According to PET-OMAD-S (machine-learned potential), hexagonal RbBeP [P6₃/mmc] has a mean atomic volume of 21.7 Å3/atom.
According to optB88-vdW, trigonal V₄Mo₃Ir₂ [P-3m1] (P = 8 GPa) has a calculated energy band gap of 0.00 eV.
In the lab, TiTe (P63/mmc) shows a volume of 20.34 Å³/atom (diffraction). At the DFT (PBEsol) level, NiAs-type TiTe shows a mean atomic volume of 20.4 Å3/atom.
At the PET-OMat-S (machine-learned potential) level, tetragonal Tl₂SeCl₄Br₂ [I4/mmm] shows a formation energy from the elements of -0.79 eV/atom.
Experiment gives ZnTe (P63mc) a volume of 27.59 Å³/atom (diffraction). At the HSE06 hybrid DFT level, wurtzite ZnTe [P6₃mc] shows a mean atomic volume of 29.0 Å3/atom.
At the PBEsol+D3(BJ) level, rhombohedral BaSrSbBr [R3m] shows a calculated energy band gap of 0.71 eV.
According to HSE12s, rhombohedral Nb₂GaC [R-3m] has a density of states within about 0.2 eV of the Fermi energy of 0.374 states/eV per atom, a mean carrier speed at the Fermi energy of 5.664 10⁵ m/s, a shear modulus (VRH average) of 79.72 GPa, a VRH-averaged elastic modulus E of 208.2 GPa, an elastic stiffness c11 of 336.3 GPa and an elastic stiffness c12 of 101.8 GPa.
According to DFT-LDA, hexagonal V₄ZnAlC₂ [P-6m2] (ε_[1-100] = +2%, uniaxial) has a density of states within about 0.2 eV of the Fermi energy of 0.575 states/eV per atom.
According to r2SCAN meta-GGA, rhombohedral CoRhCl₆ [R-3] has a crystallographic density Dx of 3.833 g/cm3, a mean nearest-neighbour distance of 2.346 Å, an a of 5.944 Å, a length of lattice vector c of 15.91 Å and a mean distance between the chlorine site and the 2 closest atoms of 2.366 Å.
At the HSEsol level, monoclinic Co₃NiAl₂ [Cm] ((100) in-plane biaxial strain of +1.6%) shows a calculated energy band gap of 0.00 eV.
According to HSE06 hybrid DFT, In4Ga3AlAs8 [P-4m2] (+1.5% uniaxial strain along [110]) has a mean atomic volume of 25.7 Å3/atom.
According to DFT (PBEsol), monoclinic NaInCr₂O₈ [C2/m] (remark: doubtful) has an orientationally averaged effective hole mass (harmonic average) of 2.395 m₀.
At the HSE06 hybrid DFT level, orthorhombic AuCuZn₂ [Pmmn] ((001) in-plane biaxial strain of -0.8%) shows a calculated energy band gap of 0.00 eV.
At the mBJ level, HfSn3O8 [P2] shows an electron effective mass m* of 0.37 m₀.
At the r2SCAN meta-GGA level, tetragonal Fe₂Ni₃Cu [P4/mmm] ((110) in-plane biaxial strain of -1.5%) shows a net spin moment of 1.22 μB per atom.
According to DFT (PBEsol), Cu3AgSn5 [I-4m2] (remark: doubtful) has a density of states within about 0.2 eV of the Fermi energy of 0.362 states/eV per atom.